Al₆N₄PAs [P3m1], on the lattice of Ga6N4PAs by SevenNet-0 (machine-learned potential) (remark: doubtful: it relaxed to a cell whose proportions differ from the given one's by over 8%) → elastic constant C44 42.08 GPa, Poisson's ratio (Hill average) 0.267, longitudinal speed of sound in a polycrystal 6.791 km/s, transverse speed of sound in a polycrystal 3.828 km/s, elastic Debye temperature 519.6 K
Au₆CdSb [Pmm2] by DFT-PBEsol → density 16.19 g/cm³, mean distance to the nearest neighbour 2.914 Å, lattice constant a 4.734 Å, lattice constant b 5.980 Å, lattice constant c 5.130 Å, mean distance from the Sb site to its 12 nearest neighbours 2.972 Å
PtNi₂Al₃ [P4/mmm] by LAK → density of states within about 0.4 eV of the Fermi level 0.399 states/eV per atom
HfSn₂PtS₈ [C2/m] by PET-OMAD-S (machine-learned potential) → lowest optical phonon at the zone centre (negative if imaginary) -43.13 cm⁻¹
FeCoNi2 [I4/mmm], +2.4% biaxial strain in the (001) plane, other dimensions held by DFT-r2SCAN → density of states within about 0.2 eV of the Fermi level 0.626 states/eV per atom, mean Fermi velocity 4.087 10⁵ m/s, spin polarisation near the Fermi level -55.23 %, largest spin moment on one atom 3.044 μB, energy relative to the unstrained cell 16.54 meV/atom, mean in-plane stress, positive in tension 9.681 GPa
CdI2-type SnSe₂ by HSE06+D3(BJ) → volume 24.6 Å³ per atom [experimental value: volume = 25.73 Å³/atom (diffraction)]
VRuCoAg [Pmmm] by DFT-r2SCAN (remark: doubtful) → Poisson's ratio (Hill average) 0.288, longitudinal speed of sound in a polycrystal 5.389 km/s, transverse speed of sound in a polycrystal 2.939 km/s, elastic Debye temperature 406.5 K
TiNb3Pd12 [P-3m1], on the lattice of Zr3TiPd12 by DFT-HSE06 → density of states within about 0.4 eV of the Fermi level 0.669 states/eV per atom
Hg3Zn5S7Se [P3m1] by DFT-r2SCAN → mean electron effective mass 0.13 electron masses
Ca₃CdO₄ [R3̄m] by DFT-r2SCAN → volume 13.7 Å³ per atom
Ce2MnCuSi4 [Amm2] by PBEsol+SOC → net magnetic moment 0.15 μB per atom
Sb3Se3O [P63/m] by DFT-r2SCAN → calculated band gap 0.00 eV
MgZrIrIn [F4̄3m] by DFT-PBEsol → calculated smallest direct gap 1.302 eV
Ge₂S₃Se, two-dimensional structure, on the lattice of Sn2S3Se by r²SCAN-L → ionization potential 6.66 eV
Cr2TaNbC4 [P2/m] by HISS → density of states within about 0.4 eV of the Fermi level 0.130 states/eV per atom, spin polarisation near the Fermi level 14.26 %, largest spin moment on one atom 2.609 μB
Ba₂SnTiO₆ [Fm3̄m] by WC → energy relative to the P4/mmm structure -11.01 meV/atom
Ge₄SSeTe₂ [I4̄2m] by DFT-HSE06 → calculated band gap 0.00 eV
Ti2MnRu3 [P4/mmm] by PBEsol+DMFT → calculated band gap 0.00 eV
Sc₅PdSi₄ [P4/mmm] by HSE12+SOC (remark: doubtful: the cell's symmetry or starting geometry may have kept it from a lower structure) → density of states within about 0.2 eV of the Fermi level 0.557 states/eV per atom
GaGeBi2 [Fm-3m] by DFT (LDA) → formation energy 0.24 eV per atom
FeSn [C2/m], no spin by BEEF-vdW → density of states within about 0.4 eV of the Fermi level 1.487 states/eV per atom
WCo₅ [Cmmm], +2.4% biaxial strain in the (001) plane by DFT-PBEsol → density of states within about 0.2 eV of the Fermi level 1.218 states/eV per atom, spin polarisation near the Fermi level -32.23 %, largest spin moment on one atom 1.218 μB, mean in-plane stress, positive in tension 6.658 GPa
Fe₂AgGa₃ [P4/mmm] by MACE-MPA-0 (machine-learned potential) (remark: doubtful: it relaxed to a cell whose proportions differ from the given one's by over 8%) → formation energy -0.02 eV per atom
Hg₂RhAl₃ [R3̄m], at 10 GPa by DFT-r2SCAN → bulk modulus 148 GPa
TaCu5 [P-62m] by PET-OMat-S (machine-learned potential) (remark: without LO-TO splitting) → highest zone-center phonon frequency 224 cm⁻¹
SrRu₂Ga₅ [Immm] by DFT-r2SCAN (remark: without LO-TO splitting) → highest zone-center phonon frequency 307 cm⁻¹
Ti₂W₂Cu₃ [P3m1], on the lattice of Ta2Ti2Cu3 by DFT-r2SCAN → density of states within about 0.2 eV of the Fermi level 0.847 states/eV per atom
CaAuCd3 [I4mm] by WC (remark: doubtful: it includes the strain energy of another functional's geometry) → formation energy -0.36 eV per atom
TiCo₄Pt [F4̄3m] by MACE-MPA-0 (machine-learned potential) → volume 12.4 Å³ per atom
ScLiIn₂ [P4/mmm] by DFT-PBEsol → density of states within about 0.2 eV of the Fermi level 0.401 states/eV per atom, mean Fermi velocity 6.186 10⁵ m/s
VCu [P4/mmm] by DFT-r2SCAN → volume 12.3 Å³ per atom
C₈H₄N₂S₂ [P2₁/c], at 6 GPa by SG4 → calculated band gap 2.39 eV